Task: estimate the revPBE+D3(BJ) result for CaSi2Ge2 (P-3m1).
Answer: volume 20.0 Å³ per atom

Q: What does PBEsol give for HfSiC2 (R3m) (-2% uniaxial strain along [0001])?
A: The volume is 12.9 Å³ per atom.

Q: What does r2SCAN give for tetragonal Sb₂AlNAs₂ (I-4m2)?
A: The volume is 23.7 Å³ per atom.

Task: estimate the LDA result for trigonal BaSb₂O₆ (barium metaantimonate) (P-31m).
Answer: volume 15.7 Å³ per atom
Experiment gives BaSb2O6 (P-31m) a volume of 15.59 Å³/atom (294 K, diffraction).

Q: What does PET-OMAD-S (machine-learned potential) give for wurtzite AlN (P63mc) (-1.5% uniaxial strain along [11-20])?
A: The volume is 10.4 Å³ per atom.
In the lab, unstrained AlN (P63mc) shows a volume of 10.43 Å³/atom (diffraction).

Q: What does PBE give for TaNbN2 (P-6m2)?
A: The volume is 10.9 Å³ per atom.

Task: estimate the SCAN result for rhombohedral NaSbN₂ (R-3m).
Answer: volume 12.4 Å³ per atom

Task: estimate the PBE result for tetragonal ordered ZnSe₀.₅S₀.₅ (P-4m2).
Answer: volume 21.8 Å³ per atom

Q: What does PBEsol+D3 give for CaC2-I (I4/mmm) (+1.5% uniaxial strain along [110])?
A: The volume is 15.5 Å³ per atom.
As measured, unstrained CaC2 (P-1) has a volume of 16.32 Å³/atom (diffraction).

Task: estimate the PBEsol result for tetragonal ordered Mg₀.₅Hg₀.₅S (P-4m2).
Answer: volume 23.9 Å³ per atom

Task: estimate the PET-OMAD-S (machine-learned potential) result for wurtzite aluminum monophosphide (P6₃mc).
Answer: volume 20.5 Å³ per atom

Q: What does r2SCAN give for cubic LaB₆ (lanthanum hexaboride) (Pm-3m)?
A: The volume is 10.2 Å³ per atom.
Experimentally, it has a volume of 10.26 Å³/atom (diffraction).

Task: estimate the LDA result for trigonal HfNbCN (P3m1).
Answer: volume 11.0 Å³ per atom

Q: What does PBE give for TaSi (Pm-3m)?
A: The volume is 15.7 Å³ per atom.

Q: What does LDA give for tetragonal ordered Cs₀.₅Rb₀.₅Cl (P4/mmm)?
A: The volume is 35.5 Å³ per atom.

Task: estimate the PBEsol result for hexagonal ordered Si₀.₅Sn₀.₅ (P-6m2).
Answer: volume 26.9 Å³ per atom